First-principles data

Within MACE-MPA-0 (machine-learned potential), TcO₂ in I4₁/amd is found to have a V/N of 12.5 A^3/atom. Within Stillinger-Weber (force field), ZnTe in R3m is found to have a V/N of 28.4 A^3/atom. Experimentally, ZnTe (F-43m) has a volume of 28.08 Å³/atom (diffraction). ordered Ge₀.₃₁₂₅Si₀.₆₈₇₅ in Pm ((001) plane strained biaxially by +0.5%) was studied in Tersoff (force field), where its V/N equals 21.0 A^3/atom. TiTaO₄ in Pmn2₁ was studied in PET-OMat-S (machine-learned potential), where its V/N equals 11.5 A^3/atom. Co₂Ru₂GeSi₃ in Pm was studied in DFT-PBEsol, where its V/N equals 12.7 A^3/atom. Within DFT-PBE, Ga5PAs4 in R3m (+0.5% biaxial strain in the (0001) plane) is found to have a V/N of 23.3 A^3/atom. cubic WO₃ (uniaxial strain ε = +1.6% along [001]) was studied in SevenNet-l3i5 (machine-learned potential), where its V/N equals 14.6 A^3/atom. In the lab, unstrained WO3 (P21/c) shows a volume of 13.22 Å³/atom (diffraction). YAl2N3 in P3m1 was studied in DFT (LDA), where its V/N equals 12.4 A^3/atom.